Simulation summary

CGeV₃ [#63] | r²SCAN+rVV10 | enthalpy of formation: -0.56 eV per atom
Al₁₉Co₆ [#12] | MS2 | enthalpy of formation: -0.31 eV per atom
As₂Ca₂OSr₂ [#139] | r²SCAN+rVV10 | enthalpy of formation: -2.01 eV per atom
RuSb₁₆Si₇Zn₈ [#82] | HSEsol | enthalpy of formation: 0.02 eV per atom
Al6Zr24N12F [Amm2], no spin | r2SCAN meta-GGA | enthalpy of formation: -1.30 eV per atom
FeS₆Ta₂ [#162] | r²SCAN+rVV10 | enthalpy of formation: -0.94 eV per atom
Hg3Cd8FeTe12 [P1] | r²SCAN+rVV10 | enthalpy of formation: -0.37 eV per atom
Cu₂Ge₂PrSr [#164] | r2SCAN meta-GGA | enthalpy of formation: -0.61 eV per atom
As₄CCd₂Si [#82] | r²SCAN+rVV10 | enthalpy of formation: 0.19 eV per atom
Li₇O₁₆W₅ [#2] | r²SCAN+U | enthalpy of formation: -2.22 eV per atom
EuGe2-type CaSi₂ | rev-vdW-DF2 | enthalpy of formation: -0.41 eV per atom [lab value: CaSi2 (6-layer polytype, R-3m): formation enthalpy = -113.4 kJ/mol (powder, 298 K, Knudsen effusion mass spectrometry and microbalance)]
Bi₃NiTh₅ [#193] | r2SCAN meta-GGA | enthalpy of formation: -0.63 eV per atom
Al₇Cr [#225] | revTPSS | enthalpy of formation: -0.01 eV per atom [lab value: Al7Cr (C2/m): formation enthalpy = -22.4 kcal/mol (298 K)]
AlBi₁₅O₂₄ [#1] | r²SCANh | enthalpy of formation: -1.34 eV per atom
Nb₃₆PdSi₂₃ [#25], spin polarization neglected | r2SCAN meta-GGA | enthalpy of formation: -0.69 eV per atom
MnPt₆Sb [#123] | r2SCAN meta-GGA | enthalpy of formation: -0.36 eV per atom
In₃RbS₅ [#10] | r²SCAN+rVV10 | enthalpy of formation: -0.97 eV per atom
La₆O₁₂W [#148] | r²SCAN+rVV10 | enthalpy of formation: -3.56 eV per atom [lab value: La6O12W (phase not stated): formation enthalpy = -6412 kJ/mol]
AgMg₂Zr₂ [#139] | r2SCAN meta-GGA | enthalpy of formation: -0.10 eV per atom
Os2Pt [Cmcm] | r2SCAN meta-GGA | enthalpy of formation: 0.13 eV per atom
ScIr32In15B32 [C2/m] | r2SCAN meta-GGA | enthalpy of formation: -0.26 eV per atom
Al₃Gd₃O₁₂Sc₂ garnet | r2SCAN meta-GGA | enthalpy of formation: -3.66 eV per atom
CdMg₂Se₃ [#119] | r²SCAN+rVV10 | enthalpy of formation: -1.21 eV per atom
Ag₈BiGa₇O₁₆ [#1] | r²SCANh | enthalpy of formation: -1.26 eV per atom